DFT results

In experiments on CsBr (CsCl type, Pm-3m), the band gap is 7.3 eV (mostly low-temperature values). When orthorhombic cesium bromide (Cmcm) is calculated with HSEsol, the calculated band gap is 5.45 eV. We ran HSE06 on monoclinic Bi2F7Rb (C2) and found that its calculated least direct gap is 6.84 eV. When orthorhombic CoGeTa (Pnma) (compare: structure) is calculated with LDA against the same structure, the energy in LDA above the lower structure in its try's report is 69 meV per atom. We ran r²SCAN on PdPb9 (I4/m) and found that its density is 10.86 g/cm³, its cohesive energy is 3.01 eV/atom and its states at Fermi level is 0.499 per eV per atom. Experiment gives BiI (C2/m) a volume of 39.31 Å³/atom (diffraction). We ran r2SCAN+rVV10 on monoclinic bismuth monoiodide (P21/m) and found that its volume is 41.1 Å³/atom. When triclinic F5NRe (P-1) is calculated with r2SCAN+rVV10, the formation energy is -1.99 eV/atom. We ran r²SCAN on tetragonal Co2F7Rb (P4/mbm) and found that its largest atomic moment is 3.02 μB and its magnetisation is 0.00 T. When 2H-LiNbSe2 is calculated with HSE06, the calculated least direct gap is 1.72 eV. Experiment gives AgI (phase not stated) a density of 5.69 g/cm³ (298 K) and a cohesive energy of 108.3 kcal/mol. We ran r2SCAN+rVV10 on orthorhombic silver(I) iodide (Cmcm) and found that its density is 7.10 g/cm³, its energy above competing phases is 85 meV/atom and its cohesive energy is 2.50 eV/atom. We ran r2SCAN, on the structure from HSEsol on LuCuS2 (P3m1) and found that its electronic permittivity in r2SCAN is 7.70. When tetragonal CdCs2Po4Sn (I-42m) is calculated with r2SCAN+rVV10, the magnetic moment is 0.00 μB/atom. We ran PBE on cubic Mn2Re (Fd-3m) and found that its formation energy is -0.07 eV/atom. When hexagonal Fe2Si3Ta3 (P63/mcm) is calculated with PBE, the formation energy is -0.45 eV/atom. We ran r2SCAN+rVV10 on orthorhombic potassium tritelluride (Pnma) and found that its magnetic moment is 0.00 μB/atom. When monoclinic Be3H8Na2 (C2) is calculated with r²SCAN, the volume is 10.8 Å³/atom. We ran r²SCAN on rhombohedral CuO3Ta (R-3c) and found that its density is 8.83 g/cm³, its energy above competing phases is 81 meV/atom and its cohesive energy is 6.31 eV/atom. We ran PBE on Rb2MnF6 (P-3m1) and found that its calculated band gap is 2.72 eV. We ran r²SCAN on triclinic Na8S9Ta2 (P-1) and found that its volume is 26.9 Å³/atom. We ran r²SCAN on rhombohedral MgN2Zr (R-3m) and found that its bulk modulus is 190 GPa. We ran r2SCAN+rVV10 on rhombohedral I12NSc6Y (R-3) and found that its calculated least direct gap is 0.08 eV. When monoclinic CaCoCs2O4 (P21/m) is calculated with r2SCAN+U, the magnetic moment is 0.00 μB/atom. When C14 TiZn2 (P63/mmc) is calculated with r²SCAN, the density is 6.70 g/cm³, the energy above competing phases is -57 meV/atom, the cohesive energy is 2.83 eV/atom and the states at Fermi level is 0.47 per eV per atom. We ran r²SCAN on tetragonal IrNbOs2 (P4/mmm) and found that its density is 18.60 g/cm³, its cohesive energy is 7.75 eV/atom and its states at Fermi level is 0.81 per eV per atom. When rhombohedral tin monoselenide (R3m) is calculated with r2SCAN+rVV10, the magnetic moment is 0.00 μB/atom.